First-principles data

| Compound | Space group | Functional | Remark | Result | lab value |
|---|---|---|---|---|---|
| TbPO4 | I41/amd | BEEF-vdW | - | lattice constant a 7.012 Å; lattice constant c 6.098 Å | a = 6.932, c = 6.061 Å (xenotime, single crystal, single-crystal X-ray diffraction) |
| CaGeO3 perovskite | Pnma | BLYP | - | lattice constant a 5.436 Å; lattice constant b 7.616 Å; lattice constant c 5.375 Å | a = 5.27 Å (single crystal, 295 K, single-crystal XRD, on the paper's own axes) |
| hexagonal AlYO3 | - | vdW-DF3-opt2 | - | lattice constant a 3.455 Å; lattice constant c 11.422 Å | a = 3.68, c = 10.52 Å ((1,0)-type) |
| MAX-phase AlTi2N | - | MS2 | - | lattice constant a 2.976 Å; lattice constant c 13.573 Å | a = 2.99, c = 13.61 Å |
| orthorhombic perovskite NbAgO3 | Pbcm | revPBE+D3 | - | lattice constant a 5.585 Å; lattice constant b 5.651 Å; lattice constant c 15.583 Å | a = 5.546, b = 5.603, c = 15.636 Å (292 K, diffraction, on the paper's own axes) |
| CeTl2P2S7 | P2_1/c | OFR2 | - | lattice constant a 9.505 Å; lattice constant b 6.710 Å; lattice constant c 20.272 Å; cell angle β 108.70 degrees | - |
| V6O13 | C2/m | HSEsol | - | lattice constant a 11.802 Å; lattice constant b 3.622 Å; lattice constant c 10.034 Å; cell angle β 100.90 degrees | a = 11.922, b = 3.68, c = 10.138 Å (on the paper's own axes) |
| Pb2MnO4 (lead manganese oxide) | P-42_1c | rev-vdW-DF2 | - | lattice constant a 12.862 Å; lattice constant c 5.161 Å | a = 12.773, c = 5.142 Å (diffraction) |
| cubic V3Si | - | r²SCAN | - | lattice constant a 4.678 Å | a = 4.722 Å (A15, with 0.25% Fe, Mn) |
| Ca2N (calcium nitride) | R-3m | r2SCAN0 | - | lattice constant a 3.593 Å; lattice constant c 19.386 Å | a = 3.62 Å |
| calcite-type CdCO3 | - | vdW-DF-cx | - | lattice constant a 4.961 Å; lattice constant c 16.135 Å | a = 4.96, c = 16.33 Å (G0_1 type) |
| L10 RhTi | - | vdW-DF3-opt2 | - | lattice constant a 2.938 Å; lattice constant c 3.392 Å | a = 4.173 Å (CuAu type) |
| marcasite-type RuSb2 | Pnnm | HSE06+D3 | - | lattice constant a 5.875 Å; lattice constant b 6.592 Å; lattice constant c 3.119 Å | a = 5.951, b = 6.674, c = 3.179 Å (diffraction, on the paper's own axes) |
| B2 AlRh | - | BEEF-vdW | - | lattice constant a 3.009 Å | a = 2.99 Å (CsCl type) |
| Rb3Nb2AsSe11 | Cc | LDA | - | lattice constant a 14.704 Å; lattice constant b 12.927 Å; lattice constant c 9.727 Å; cell angle β 99.50 degrees | - |
| cubic SnCsCl3 | Pm-3m | revPBE+D3 | - | lattice constant a 5.597 Å | a = 5.589 Å (powder XRD) |
| Na5Al3F14 | P4/mnc | optB86b-vdW | - | lattice constant a 7.015 Å; lattice constant c 10.455 Å | a = 7, c = 10.39 Å (chiolite, powder, 298 K, X-ray diffraction) |
| LiYbW2O8 (lithium ytterbium tungsten oxide) | P2/c | HSEsol | - | lattice constant a 4.923 Å; lattice constant b 5.817 Å; lattice constant c 10.774 Å; cell angle β 114.64 degrees | - |
| xenotime-type LuPO4 | - | vdW-DF-cx | - | lattice constant a 6.800 Å; lattice constant c 5.964 Å | a = 6.792, c = 5.954 Å (zircon) |
| Bi3O4Cl | C2/c | RPBE | - | lattice constant a 20.375 Å; lattice constant b 5.911 Å; lattice constant c 5.987 Å; cell angle β 106.90 degrees | - |
| ICl | P21/c | r2SCAN+rVV10 | - | lattice constant a 11.873 Å; lattice constant b 4.282 Å; lattice constant c 11.720 Å; cell angle β 116.43 degrees | - |
| H3PO4 | P2_1/c | GGA-PBEsol | - | lattice constant a 5.935 Å; lattice constant b 4.717 Å; lattice constant c 12.114 Å; cell angle β 97.90 degrees | - |
| GaCl3 (gallium chloride) | C2/m | BEEF-vdW | - | lattice constant a 12.156 Å; lattice constant b 7.364 Å; lattice constant c 7.200 Å; cell angle β 124.87 degrees | - |
| orthorhombic Ba2SiO4 | Pnma | GGA-PBE | - | lattice constant a 7.551 Å; lattice constant b 5.861 Å; lattice constant c 10.384 Å | a = 7.513, b = 5.772, c = 10.225 Å (diffraction, on the paper's own axes) |
| beta-CdTeO3 | Pnma | optB86b-vdW | - | lattice constant a 7.420 Å; lattice constant b 14.520 Å; lattice constant c 11.091 Å | a = 7.458, b = 14.522, c = 11.046 Å (293 K, diffraction, on the paper's own axes) |
| WOF4 | P-1 | PBE0 | it relaxed far from the starting structure | lattice constant a 5.828 Å; lattice constant b 9.173 Å; lattice constant c 9.255 Å; cell angle α 110.10 degrees; cell angle β 90.84 degrees; cell angle γ 90.76 degrees | - |
| Ni3Sn-type Al3La | P6_3/mmc | r2SCAN+D3 | - | lattice constant a 6.686 Å; lattice constant c 4.549 Å | a = 6.667, c = 4.616 Å (Ni3Sn type, X-ray powder diffraction) |
| sylvanite (AuAgTe4) | - | revPBE | - | lattice constant a 9.156 Å; lattice constant b 4.751 Å; lattice constant c 10.333 Å; cell angle β 123.69 degrees | b = 4.478 Å (X-ray structure refinement, on the paper's own axes) |
| MoNa3O4Cl | P4/nmm | r2SCANh | - | lattice constant a 7.440 Å; lattice constant c 5.298 Å | a = 7.494, c = 5.341 Å (296 K, diffraction) |
| NaB15 (sodium boride) | Imma | B3LYP | - | lattice constant a 5.847 Å; lattice constant b 10.262 Å; lattice constant c 8.464 Å | a = 5.847, b = 10.298, c = 8.415 Å (diffraction, on the paper's own axes) |
| orthorhombic Cu3YBa2O7 | - | rev-vdW-DF2 | - | lattice constant a 3.804 Å; lattice constant b 3.907 Å; lattice constant c 11.628 Å | a = 3.819, b = 3.883, c = 11.669 Å (295 K, on the paper's own axes) |
| intermetallic Au2HfAl | Fm-3m | HSE06+D3 | - | lattice constant a 6.486 Å | a = 6.55 Å (Cu2AlMn type, from two-phase alloy of this nominal composition, X-ray powder diffraction) |